Computed values

| Compound | Symmetry | observed | Theory | Formation energy from the elements [eV per atom] |
|---|---|---|---|---|
| ScAg2 | I4/mmm, no. 139 | - | revPBE | -0.30 |
| hexagonal La2O2S | - | formation enthalpy = -1724 kJ/mol (powder, average of compiled experimental values) | LAK | -3.47 |
| YAg2 | I4/mmm, no. 139 | formation enthalpy = -79.8 kJ/mol (high-temperature direct synthesis calorimetry) | HSE06 hybrid DFT | -0.33 |
| CsHoZnTe3 | Cmcm, no. 63 | - | revPBE+D3 | -1.04 |
| Heusler Ni2NbGa | Fm-3m, no. 225 | - | DFT (PBE) | -0.34 |
| zircon-type YbVO4 | - | - | LAK | -3.13 |
| YB4 | P4/mbm | formation enthalpy = -261.7 kJ/mol (UB4 type, 298 K, reaction calorimetry with Pt) | BEEF-vdW | -0.60 |
| antifluorite Li2Te | - | formation enthalpy = -85 kcal/mol (298 K) | PBE0 | -1.19 |
| Cs2ZnGe3S8 | P21/c | - | DFT (PBE) | -0.74 |
| full-Heusler Ni2ZrSn | - | - | PBE0 | -0.60 |
| marcasite-type OsP2 | Pnnm, no. 58 | formation enthalpy = -31.5 kcal/mol (298 K) | RPBE | -0.48 |
| In(OH)3 | R-3, no. 148 | In(OH)3 (Im-3): formation enthalpy = -895 kJ/mol (298 K) | DFT (PBE) | -1.25 |
| CrCl2 | Pnnm | formation enthalpy = -405.8 kJ/mol (298 K) | PET-OMat (a learned potential that was trained on PBE), at its own relaxed structure and not DFT's | -0.94 |
| perovskite BaSnO3 | - | - | rev-vdW-DF2 | -2.39 |
| InPS4 | I-4, no. 82 | - | r2SCAN meta-GGA | -0.49 |
| half-Heusler TiCoSb | - | - | LAK | -0.45 |
| Mg3Cd | P63/mmc | formation enthalpy = -0.0585 eV/atom (DO19) | r²SCAN+D3 | -0.08 |
| δ-AuSn | P63/mmc, no. 194 | formation enthalpy = -30.8 kJ/mol (solution calorimetry) | r2SCAN meta-GGA | -0.13 |
| Ba3Cr2O8 | R-3m, no. 166 | - | HSEsol | -2.54 |
| CaAl4O7 | C2/c, no. 15 | formation enthalpy = -3994 kJ/mol (298 K) | HSE06 hybrid DFT | -3.17 |
| Ag5IO6 | R-3c, no. 167 | - | revPBE | -0.03 |
| Sb2O3 | Fd-3m, no. 227 | formation enthalpy = -721 kJ/mol, or -1.49 eV/atom (β, cubic) | r²SCAN+D4 | -1.43 |
| cubic perovskite BaIrO3 | - | - | r²SCAN+D4 | -1.74 |
| A15 Nb3Sn | Pm-3n, no. 223 | NbSn0.3333 (alloy, Pm-3n): formation enthalpy = -21.59 kJ/mol, or -0.1678 eV/atom (298 K, Knudsen effusion mass spectrometry at high temperature) | r²SCAN, corrected for spin-orbit coupling | -0.23 |